First-principles data

DFT-PBE predicts that Ga2Al2PN3 (space group Fmm2) has a volume of 13.2 Å³ per atom.

DFT-PBEsol gives Cr3FeAs4 (space group P2/m) a net moment of 1.00 μB per atom.

PET-OMAD-S (machine-learned potential) predicts that Zn3InGaO6 (space group R3m) (under 12 GPa pressure) has a volume of 11.0 Å³ per atom.

DFT-PBE predicts that WSi2 (space group Fm-3m) has a volume of 17.1 Å³ per atom. In experiments on WSi2 (I4/mmm), the volume is 13.48 Å³/atom (diffraction).

DFT-PBE gives cubic perovskite NaNbO3 (remark: doubtful) a mean electron mass of 0.40 electron masses.

DFT (LDA) predicts that MgCd3Te4 (space group P3m1) (uniaxial strain ε = +1% along [11-20]) has a calculated band gap of 0.93 eV.

rev-vdW-DF2 gives WSnTe4 (space group P-6m2) an energy of formation of 0.03 eV per atom.

DFT-r2SCAN gives CuAsF4 (space group R-3m) a volume of 12.0 Å³ per atom.